DFT results

Within HSE06 hybrid DFT, monoclinic CaK₂I₄ (C2/m) (in the CaTl₂I₄ lattice) (remark: doubtful) is found to have a hole mass (harmonic mean over directions) of 1.163 m_e.

tetragonal Ga₅SiTe₄ (I4/m) was studied in r2SCAN meta-GGA, where its volume equals 26.3 Å³/atom.

Within HSE06 hybrid DFT, cubic ordered Sr₀.₂₅Ca₀.₇₅Po (Pm-3m) is found to have a volume of 36.4 Å³/atom.

rhombohedral In₆GaN₇ (R3) (uniaxial strain ∥ [1-100]: -2.4%) was studied in r2SCAN meta-GGA (remark: doubtful: the gap is so narrow that the bands may be crossed or inverted), where its theoretical smallest direct gap equals 0.027 eV.

Within DFT (PBEsol), rhombohedral SrMg₂Sb₂O₈ (R-3) (under biaxial strain of +0.75% in the (0001) plane) is found to have a hole mass (harmonic mean over directions) of 2.597 m_e, an energy relative to the unstrained cell of 0.703 meV/atom and a mean in-plane stress, positive in tension of 1.279 GPa.

monoclinic K₃SiTe₃ (C2/m) was studied in r2SCAN meta-GGA, where its elastic Debye temperature equals 168.7 K.

Cs2ZnSnTeSe3 (Cm) was studied in DFT (PBEsol), where its formation energy equals -0.77 eV/atom.

trigonal Ga₂Al₄N₃As₃ (P3m1) was studied in DFT-LDA, where its theoretical band gap equals 0.00 eV.

La5V2O12 (C2/m) (no spin) was studied in DFT (PBEsol), where its theoretical band gap equals 0.00 eV.

Within r2SCAN meta-GGA, Zr6CrSb2 (P-62m) is found to have a volume of 21.5 Å³/atom.

Within r2SCAN-L, tetragonal Zn₂AlO₄ (I4/mmm) is found to have a theoretical band gap of 0.00 eV.

cubic IrRuZnGa (F-43m) was studied in PET-OMat-S (machine-learned potential) (remark: without LO-TO splitting), where its highest zone-center phonon equals 218 cm-1.

Within vdW-DF3-opt2, tetragonal Li₂CdSnS₄ (I-42m) is found to have a volume of 22.4 Å³/atom. In experiments on Li2CdSnS4 (Pmn21), the volume is 22.48 Å³/atom (296 K, diffraction).

Within HSE06 hybrid DFT, monoclinic Al₄B₂N₄AsP (Cm) (in the Ga₄B₂N₄AsP lattice) is found to have an electron effective mass of 0.32 m_e.

Within r2SCAN meta-GGA, tetragonal Nb₄O₅ (P4₂/nmc) (under biaxial strain of -0.8% in the (110) plane) is found to have a density of states within about 0.4 eV of the Fermi level of 0.281 states/eV per atom, an energy relative to the unstrained cell of 2.332 meV/atom and a mean in-plane stress, positive in tension of -3.745 GPa.

monoclinic SrAuS₂ (C2/m) was studied in MGGAC, where its theoretical smallest direct gap equals 1.454 eV.

Within M05-2X, monoclinic MgAgGaTe₃ (Cm) is found to have a theoretical smallest direct gap of 3.613 eV.

Within r2SCAN meta-GGA, rhombohedral MgScInSiO₆ (R3) is found to have a theoretical band gap of 3.96 eV.

orthorhombic ordered In₀.₅Al₀.₅Te (Pnma) was studied in HSE06 hybrid DFT, where its theoretical band gap equals 0.16 eV.

Within DFT-LDA, orthorhombic Co₅Ga₃ (Cmmm) is found to have a density of states within about 0.2 eV of the Fermi level of 1.221 states/eV per atom, a spin polarisation near the Fermi level of -51.17 % and a largest spin moment on one atom of 1.402 μB.

Within r2SCAN meta-GGA, zinc-blende GaSb (F-43m) (-2.4% biaxial strain in the (001) plane) is found to have a volume of 28.0 Å³/atom.

Within r2SCAN+D3(BJ), orthorhombic GeH₃Cl (Cmc2₁) (+2% (001) biaxial strain, out-of-plane dimension fixed) (remark: doubtful) is found to have a hole mass (harmonic mean over directions) of 1.496 m_e.

UPd2Si2 (I4/mmm) was studied in DFT-LDA, where its density of states within about 0.4 eV of the Fermi level equals 1.527 states/eV per atom and its largest spin moment on one atom equals 1.755 μB. In experiments on it, the ordered moment is 1.9 μB (ThCr2Si2 type, for U, 8 K, elastic neutron scattering).

Within SOGGA, monoclinic Ta₂Nb₄As₃N₃ (Cm) is found to have a theoretical band gap of 0.00 eV.